Crystal & Space group & experiment & Theory & Result \\
\hline
α-spodumene (LiAlSi$_2$O$_6$) & - & shear modulus 72 GPa (spodumene, single crystal, 298 K, isotropic average), Poisson's ratio 0.26 (spodumene, isotropic Voigt-Reuss-Hill average from single-crystal elastic constants); LiAlSi2O6 (keatite type, P41212): Young's modulus 118 GPa (ceramic) & rev-vdW-DF2 & isotropic shear modulus 79.0 GPa; E$_{iso}$ 199 GPa; orientation-averaged Poisson's ratio 0.260; c$_{11}$ 214 GPa; c$_{12}$ 91.3 GPa; c$_{13}$ 102 GPa \\
orthorhombic CsSmCdSe$_3$ & Cmcm & volume 31.66 Å³/atom (153 K, diffraction) & PBE+D3 & cell volume per atom 31.7 Å³/atom \\
C40 vanadium disilicide & P6$_4$22 & a = 4.56, c = 6.36 Å (C40) & r²SCAN+D3 & lattice constant a 4.500 angstrom; c lattice constant 6.293 angstrom \\
cubic Bi$_4$Ge$_3$O$_{12}$ (bismuth orthogermanate) & I$\bar{4}$3d & volume 15.22 Å³/atom (diffraction) & r²SCAN & cell volume per atom 15.4 Å³/atom \\
L12 TmPt$_3$ & - & formation enthalpy -364.4 kJ/mol (powder, direct synthesis calorimetry) & optB88-vdW & heat of formation -1.13 eV/atom \\
RhPb & P6/mmm & a = 5.678, c = 4.428 Å (CoSn type, X-ray diffraction) & r²SCAN+D4 & lattice constant a 5.686 angstrom; c lattice constant 4.443 angstrom \\
tetragonal ZrSiS (zirconium silicon sulfide) & P4/nmm & bulk modulus 141 GPa (tetragonal PbFCl-type, high-pressure synchrotron XRD) & MS2 & bulk modulus 138 GPa \\
wurtzite BeO & P63mc & cohesive energy 1183.1 kJ/mol (298 K, standard enthalpy of atomisation) & r²SCAN & cohesive energy E$_{coh}$ 6.28 eV/atom \\